Calculated properties

Compound & Space group & System & Functional & Remark & Result & expt. \\
\hline
ordered Sr$_{0.5}$Ba$_{0.5}$Se$_{0.5}$Te$_{0.5}$ & R3m & - & PET-OMat-S+D3(BJ) (machine-learned potential) & - & elastic constant C44 30.79 GPa; Poisson's ratio (Hill average) 0.261; longitudinal speed of sound in a polycrystal 3.621 km/s; transverse speed of sound in a polycrystal 2.059 km/s; elastic Debye temperature 206.2 K & - \\
GaAl$_2$N$_3$ & I4/mmm & biaxially strained by -2.4% in the (001) plane, cell otherwise fixed & HSE06 & - & theoretical smallest direct gap 5.585 eV & GaAl2N3 (alloy, P63mc): band gap 4.87 eV (film, optical transmittance and reflectance) \\
wurtzite InAs & P63mc & - & GFN1-xTB (tight binding) & - & volume 28.1 Å³ per atom & InAs (F-43m): volume 27.79 Å³/atom (diffraction) \\
La$_3$Al$_2$ & Immm & - & PBEsol & without LO-TO splitting & highest zone-center phonon frequency 308 cm⁻¹ & - \\